Calculated properties

tetragonal RhSc<sub>4</sub>Mg<sub>3</sub> in #123 | BEEF-vdW | mean density of states in a window of roughly ±0.2 eV centred on E<sub>F</sub> 1.020 states/eV per atom
rhombohedral ordered GaP<sub>0.5</sub>Sb<sub>0.5</sub> in #160, +2.4% strain along [0001], no Poisson relaxation | r²SCAN+SOC | mean density of states in a window of roughly ±0.2 eV centred on E<sub>F</sub> 0.019 states/eV per atom
tetragonal TiHfN in #129 | HSE06 hybrid DFT | mean density of states in a window of roughly ±0.2 eV centred on E<sub>F</sub> 0.336 states/eV per atom
tetragonal Ta<sub>2</sub>Ge in #140, same cell size and shape as Hf<sub>2</sub>Ge | r2SCAN meta-GGA | mean density of states in a window of roughly ±0.2 eV centred on E<sub>F</sub> 0.625 states/eV per atom | Drude plasma energy ħω_p averaged over directions 3.528 eV | intraband plasma energy for polarisation parallel to the basal plane 3.015 eV | intraband plasma energy for polarisation parallel to the c axis 4.376 eV | direction-averaged ρλ 16.40 10⁻¹⁶ Ω m² | ab-plane ρ × λ 20.70 10⁻¹⁶ Ω m²
trigonal PbHgS in #156, same cell size and shape as HgSnS | PBEsol+D3(BJ) | mean density of states in a window of roughly ±0.2 eV centred on E<sub>F</sub> 0.180 states/eV per atom | mean magnitude of the group velocity on the Fermi surface 6.853 10⁵ m/s
orthorhombic W<sub>2</sub>TiC<sub>2</sub> in #71 | OFR2 | mean density of states in a window of roughly ±0.2 eV centred on E<sub>F</sub> 0.419 states/eV per atom
tetragonal Pt<sub>2</sub>VNb in #123 | LDA (VWN) | mean density of states in a window of roughly ±0.2 eV centred on E<sub>F</sub> 0.684 states/eV per atom | mean magnitude of the group velocity on the Fermi surface 4.708 10⁵ m/s
TaF4 in I4/mmm, -3% biaxial strain in the (001) plane, other dimensions held | r²SCAN+rVV10+SOC | mean density of states in a window of roughly ±0.2 eV centred on E<sub>F</sub> 0.453 states/eV per atom | strain energy per atom 27.76 meV atom⁻¹ | average in-plane stress (tensile positive) -12.72 GPa
tetragonal AlPd<sub>6</sub>Y in #123 | r2SCAN meta-GGA | mean density of states in a window of roughly ±0.2 eV centred on E<sub>F</sub> 0.642 states/eV per atom
VNb2N3 in Cm | revTPSS | mean density of states in a window of roughly ±0.2 eV centred on E<sub>F</sub> 0.147 states/eV per atom
tetragonal Mo<sub>3</sub>Nb<sub>2</sub>Zr in #123 | OFR2 | mean density of states in a window of roughly ±0.2 eV centred on E<sub>F</sub> 1.052 states/eV per atom
GaB2NSb2 in P3m1 | SCAN | mean density of states in a window of roughly ±0.2 eV centred on E<sub>F</sub> 0.077 states/eV per atom
rhombohedral VWTaC<sub>3</sub> in #146 | r²SCAN+SOC | mean density of states in a window of roughly ±0.2 eV centred on E<sub>F</sub> 0.752 states/eV per atom
tetragonal Cu<sub>2</sub>RhMo in #123 | SCAN | mean density of states in a window of roughly ±0.2 eV centred on E<sub>F</sub> 1.044 states/eV per atom | mean magnitude of the group velocity on the Fermi surface 3.187 10⁵ m/s
hexagonal Rh<sub>3</sub>Ti in #194 | r²SCAN+SOC | mean density of states in a window of roughly ±0.2 eV centred on E<sub>F</sub> 0.773 states/eV per atom
heazlewoodite-type trinickel diselenide | DFT-LDA | mean density of states in a window of roughly ±0.2 eV centred on E<sub>F</sub> 0.422 states/eV per atom
tetragonal Ir<sub>2</sub>SrSi<sub>2</sub> in #139 | OFR2 | mean density of states in a window of roughly ±0.2 eV centred on E<sub>F</sub> 0.262 states/eV per atom
Pt3Si2 in R-3m, on the lattice of Co3Si2 | DFT-LDA | mean density of states in a window of roughly ±0.2 eV centred on E<sub>F</sub> 0.307 states/eV per atom
Ni4LiSb in C2/m | r2SCAN meta-GGA | mean density of states in a window of roughly ±0.2 eV centred on E<sub>F</sub> 0.761 states/eV per atom
ScSnTe in P4/nmm, -0.5% biaxial strain in the (001) plane | TM | mean density of states in a window of roughly ±0.2 eV centred on E<sub>F</sub> 0.478 states/eV per atom | strain energy per atom 0.686 meV atom⁻¹ | average in-plane stress (tensile positive) -0.802 GPa
cubic GaAuZr<sub>6</sub> in #200 | HSE06 hybrid DFT | mean density of states in a window of roughly ±0.2 eV centred on E<sub>F</sub> 0.798 states/eV per atom
tetragonal Au<sub>2</sub>YGe<sub>2</sub> in #139, same cell size and shape as YPd<sub>2</sub>Ge<sub>2</sub> | OFR2 | mean density of states in a window of roughly ±0.2 eV centred on E<sub>F</sub> 0.234 states/eV per atom
fcc Ir in Fm-3m, +0.8% uniaxial strain along [110] | vdW-DF-cx | mean density of states in a window of roughly ±0.2 eV centred on E<sub>F</sub> 0.934 states/eV per atom | mean magnitude of the group velocity on the Fermi surface 7.745 10⁵ m/s | Drude plasma energy ħω_p averaged over directions 10.57 eV | direction-averaged ρλ 3.699 10⁻¹⁶ Ω m² | strain energy per atom 1.636 meV atom⁻¹ | stress along the uniaxial loading direction (positive for tension) 4.707 GPa [measured: Ir (Fm-3m): product of resistivity and mean free path 3.8 10⁻¹⁶ Ω m² (film, 295 K, by Fuchs' model, Fuchs-Sondheimer fit of resistivity against thickness)]
tetragonal Ru<sub>2</sub>CaGeAs in #107 | r²SCAN-L | mean density of states in a window of roughly ±0.2 eV centred on E<sub>F</sub> 0.556 states/eV per atom